DFT results

AM05 predicts that tetragonal Hf4CN [I-4m2] has a theoretical band gap of 0.00 eV.
PW91 gives Cd2BiCl [P-6m2] a theoretical band gap of 0.00 eV.
In the lab, WSeS (P3m1) shows an optical gap of 1.9 eV (film, 1 layer, 0 K, photoluminescence). GW (G₀W₀@PBE) gives trigonal tungsten sulfoselenide [P-3m1] (superlattice with a 2 + 2 repeat) a theoretical band gap of 1.14 eV.
HSE06 gives a sheet of CdCl2 (two layers, parallel, Cl over a deeper Cl) a theoretical band gap of 5.17 eV.
HSE06 predicts that hexagonal GeSi2C3 [P63mc] has a theoretical band gap of 2.81 eV.
HSE06@PBE gives monoclinic HfZrSiGeO8 [P2] (superlattice with a 2 + 2 repeat) a theoretical band gap of 6.32 eV.
HSE06 gives a sheet of MoSSe (bilayer, one layer rotated by 180°, S directly above Se) a theoretical band gap of 1.60 eV.
PBE gives ZrTiTa2Si3Ge [Pm] (1 + 1 superlattice) a theoretical band gap of 0.00 eV.
LDA predicts that a sheet of VSSe (two layers, parallel, Se over S) has a theoretical band gap of 0.00 eV.
PBE gives orthorhombic Co2NiPtGe2Si2 [Pmm2] (superlattice with a 1 + 1 repeat) a theoretical band gap of 0.00 eV.
HSE06 gives trigonal AlGaSb2 [P3m1] (superlattice with a 1 + 1 repeat) a theoretical band gap of 0.68 eV.
LDA gives Sn2Ge2SSeTe2 [Pm] (2 + 2 superlattice) a theoretical band gap of 0.33 eV.
AM05 gives monoclinic Cs2AgAuO2 [C2/m] (superlattice with a 1 + 1 repeat) a theoretical band gap of 1.59 eV.
r²SCAN+rVV10 gives a sheet of bismuth telluride (bilayer, 0° twist, Te atop Te) a theoretical band gap of 1.13 eV.
Measurements on LaGe2 (I41/amd) find a band gap of 0 eV (ThSi2 type (tI12), a metal, no gap). PBE gives α-ThSi2-type LaGe2 [I41/amd] a theoretical band gap of 0.00 eV.
r2SCAN predicts that Ga3AsSb2 [P3m1] has a theoretical band gap of 0.00 eV.